{"formula": "AlB2-type CrB2", "sg": "P6/mmm", "case": "-1% uniaxial strain along [0001]", "xc": "rVV10", "V/N [Å3/atom]": 7.7, "measured": "unstrained CrB2 (P6/mmm): volume 7.82 Å³/atom (diffraction)"}
{"formula": "SiF4", "sg": "C2/c", "xc": "HSE06+D3", "V/N [Å3/atom]": 15.1, "measured": "SiF4 (I-43m): volume 15.83 Å³/atom (diffraction)"}